monoclinic Pd₂Ni₂GeSi₃ in #6, applied [010]–[100] shear of +4.5% by SCAN → density of states within about 0.2 eV of the Fermi level 0.282 states/eV per atom
trigonal NiCo₂Si₂ in #156, in the NiCo₂Ge₂ lattice by LAK → density of states within about 0.2 eV of the Fermi level 0.741 states/eV per atom
cubic Cr₂CoAl in #216 by GGA-PBEsol (remark: doubtful) → density of states within about 0.2 eV of the Fermi level 0.860 states/eV per atom, mean Fermi velocity 1.633 10⁵ m/s
monoclinic MoTi₂Se₆ in #12 by SCAN → density of states within about 0.2 eV of the Fermi level 0.550 states/eV per atom
face-centered cubic Ir by GGA-PBE → density of states within about 0.2 eV of the Fermi level 0.966 states/eV per atom, mean Fermi velocity 7.551 10⁵ m/s, shear modulus (Hill average) 219.4 GPa, Young's modulus (Hill average) 544.4 GPa, elastic constant C11 584.5 GPa, elastic constant C12 232.2 GPa [expt.: shear modulus = 220 GPa (fcc), Young's modulus = 517 GPa (fcc, 293 K, static), C11 = 600 GPa (fcc, single crystal, 298 K), C12 = 242 GPa (single crystal, 300 K)]
hexagonal CrN in #187 by r2SCAN+rVV10 → density of states within about 0.2 eV of the Fermi level 0.659 states/eV per atom, mean Fermi velocity 3.503 10⁵ m/s
trigonal BaSnCO in #156 by GGA-PBEsol (remark: doubtful) → density of states within about 0.2 eV of the Fermi level 0.016 states/eV per atom
cubic Mg₂TlIn in #216 by PBEsol+D3 → density of states within about 0.2 eV of the Fermi level 0.405 states/eV per atom
zinc-blende SnGe, P = 4 GPa by revPBE+SOC (remark: doubtful) → density of states within about 0.2 eV of the Fermi level 0.018 states/eV per atom
rhombohedral HfZr₂V₂N₅ in #166, +4.5% equibiaxial strain in (112̄0) by GGA-PBE → density of states within about 0.2 eV of the Fermi level 0.551 states/eV per atom
AuTe2I in Pmma by r2SCAN+rVV10 (remark: doubtful) → density of states within about 0.2 eV of the Fermi level 0.100 states/eV per atom
monoclinic GaInAsSb in #12, P = 2 GPa by GGA-PBE → density of states within about 0.2 eV of the Fermi level 0.370 states/eV per atom